Simulation summary

DFT-PBEsol predicts that Mn3Pt12Cu in No. 123 has a magnetic moment per atom of 0.78 μ_B/atom. TASK gives WMoSeTe3 in No. 187 (remark: doubtful: the gap is so narrow that the bands may be inverted) an effective mass of electrons of 0.41 m0. DFT (r2SCAN) gives PtAlO4 in No. 65 an electronic DOS in a window of about ±0.4 eV centered on the Fermi energy of 0.392 states/eV per atom and a relative energy E_rel (reference: I41md ordering) of 17.07 meV atom⁻¹. PBEsol+DMFT predicts that CoNi4Ag3 in No. 65 has a maximum PM-phase persistent d-shell moment of 1.662 μ_B and a largest instantaneous d-shell moment m_inst of 1.870 μ_B. DFT-PBEsol predicts that Ga5N2P2As in No. 44 has a bulk modulus B0 of 108 GPa. TM gives AlGeTaO6 in No. 102 a directionally averaged hole effective mass (harmonic mean) of 1.631 m0. DFT-PBEsol gives AgMnTiS4 in No. 74 (+3% biaxial strain in the (001) plane) an electronic DOS in a window of about ±0.4 eV centered on the Fermi energy of 0.482 states/eV per atom, a highest spin magnetic moment among all atomic sites of 3.095 μ_B, an elastic strain energy of 7.553 meV atom⁻¹ and a mean in-plane stress (negative in compression) of 2.188 GPa. MS0 gives C9H9ClO3 in No. 4 (at 2 GPa) a directionally averaged hole effective mass (harmonic mean) of 2.056 m0. vdW-DF2 gives beta-tellurium(IV) oxide (at 8 GPa) a directionally averaged hole effective mass (harmonic mean) of 0.816 m0. DFT-PBEsol predicts that CaYPd2Sn2 in P-3m1 has an electronic DOS in a window of about ±0.2 eV centered on the Fermi energy of 0.447 states/eV per atom, an arithmetic mean of the Voigt and Reuss shear moduli of 36.42 GPa, a Young's modulus (Voigt–Reuss–Hill average) of 91.50 GPa, an elastic stiffness constant C11 of 164.9 GPa, an elastic stiffness constant C12 of 79.60 GPa and an elastic stiffness constant C13 of 30.74 GPa. LAK gives CsRbCu2SSe in Amm2 (remark: doubtful: it includes the strain energy of another functional's geometry) a formation enthalpy of -0.94 eV per atom. vdW-DF-C09 gives LuAuO2 in No. 166 a formation enthalpy of -2.35 eV per atom. BEEF-vdW gives Sr3Mg2Cu2As4 in No. 164 an effective mass of electrons of 0.05 m0. BLYP predicts that Ni4AuAl3 in No. 123 (remark: doubtful: it includes the strain energy of another functional's geometry) has a formation enthalpy of -0.47 eV per atom. optB86b-vdW gives Ba2SnTe3 in No. 15 (remark: doubtful: it includes the strain energy of another functional's geometry) a formation enthalpy of -1.29 eV per atom. DFT (r2SCAN) gives La2Cu2O5 in Pbam a volume of 12.4 A^3/atom. In experiments on it, the volume is 12.53 Å³/atom (diffraction). hybrid DFT (HSE06) gives uranium nitride chloride in No. 129 (+2% uniaxial strain along [001]) a magnetic moment per atom of 0.67 μ_B/atom. DFT-PBEsol gives BaZnGe2O6 in R-3 (on the lattice of SrZnGe2O6) a bulk modulus B0 of 144 GPa. DFT-PBEsol predicts that ZrTa3Ga2 in No. 42 has an electronic DOS in a window of about ±0.2 eV centered on the Fermi energy of 0.497 states/eV per atom. MACE-MPA-0 (machine-learned potential) gives Ca4ZnSe5 in No. 166 a min. optical phonon freq. at Γ (imag. as negative) of -29.09 1/cm. hybrid DFT (HSE06) gives CeNiSi in No. 194 (on the lattice of CeNiGe) a magnetic moment per atom of 0.00 μ_B/atom. optB88-vdW predicts that Ti4N5 in No. 87 (remark: doubtful: it includes the strain energy of another functional's geometry) has a formation enthalpy of -1.98 eV per atom. DFT-PBEsol gives Fe5CoNi in Cm (-4.5% biaxial strain in the (100) plane) a magnetic moment per atom of 2.11 μ_B/atom. DFT (r2SCAN) gives Ti2Fe2Co2AlGa in No. 115 a theoretical minimum direct band gap of 0.239 eV. DFT-PBEsol gives KNp2Te6 in No. 71 a magnetic moment per atom of 0.72 μ_B/atom. DFT (LDA) predicts that Y2AsBi in P4/mmm (on the lattice of Y2AsSb) has an electronic DOS in a window of about ±0.2 eV centered on the Fermi energy of 0.118 states/eV per atom. TM gives CH3N3O2Se in P-1 (remark: doubtful) an effective mass of electrons of 3.36 m0. WC gives Sn3SeTe2 in No. 139 a volume of 30.3 A^3/atom. DFT (r2SCAN) predicts that Ca4Nb2O9 in No. 176 has a volume of 13.9 A^3/atom. DFT-PBEsol predicts that Mg4LaAl3 in No. 123 has a bulk modulus B0 of 49 GPa. DFT-PBEsol predicts that Mg2HgBeTe4 in No. 156 has an optical absorption threshold at 10 per micron of 2.234 eV, a reflectivity R(λ = 589 nm) of 28.83 %, an index of refraction n for 589 nm light of 3.285, an extinction coefficient k at 589 nm of 0.317, an index of refraction n for 193 nm light of 1.312 and an extinction coefficient k at 193 nm of 2.325. LAK predicts that NiAuPd3In in P-6m2 has a theoretical band gap of 0.00 eV.